rhombohedral GeSi3 in R3m, rhombohedral by LDA -> cell volume per atom 20 Å³/atom
trigonal PdTe2 in P-3m1, trigonal, P = 2 GPa by PBE -> cell volume per atom 25 Å³/atom [expt.: PdTe2 (P-3m1) at ambient pressure: volume = 23.90 Å³/atom (113 K, diffraction)]
bct In, (001) plane strained biaxially by +1% by PET-OMAD-S (machine-learned potential) -> cell volume per atom 26 Å³/atom [expt.: unstrained In (I4/mmm): volume = 26.14 Å³/atom (diffraction)]
cubic CoW2 in Fm-3m, cubic by PBE -> cell volume per atom 16 Å³/atom
ZrNCl in R-3m, at 6 GPa by PBE+D3(BJ) -> cell volume per atom 16 Å³/atom [expt.: ZrNCl (R-3m) at ambient pressure: volume = 17.29 Å³/atom (diffraction)]
cubic Ir3Si in Pm-3m, cubic by AM05 -> cell volume per atom 14 Å³/atom
cubic Cr3Mo in Fm-3m, cubic by PET-OMAD-S (machine-learned potential) -> cell volume per atom 12 Å³/atom
cubic perovskite LiBaF3, P = 2 GPa by PET-OMat-S (machine-learned potential) -> cell volume per atom 13 Å³/atom
cubic Cs3KH4 in Pm-3m, cubic by LDA -> cell volume per atom 27 Å³/atom
tetragonal TiTaAl2 in P4/mmm, tetragonal by r2SCAN -> cell volume per atom 16 Å³/atom
cubic YB6 in Pm-3m, cubic, P = 2.5 GPa by PBEsol -> cell volume per atom 10 Å³/atom
Ti2CSn MAX phase by PET-OMat-S (machine-learned potential) -> cell volume per atom 15 Å³/atom
tetragonal MoGeSi in I4mm, tetragonal by PET-OMAD-S (machine-learned potential) -> cell volume per atom 14 Å³/atom
trigonal InAlPAs in P3m1, trigonal, (0001) plane strained biaxially by +0.75% by AM05 -> cell volume per atom 24 Å³/atom
MoP in P-6m2, +0.8% uniaxial strain along [0001] by PET-OMAD-S (machine-learned potential) -> cell volume per atom 14 Å³/atom [expt.: unstrained MoP (P-6m2): volume = 14.35 Å³/atom (diffraction)]
rock-salt HfN in Fm-3m, cubic, (001) plane strained biaxially by +3% by SevenNet-0 (machine-learned potential) -> cell volume per atom 12 Å³/atom [expt.: unstrained HfN (Fm-3m): volume = 11.53 Å³/atom (diffraction)]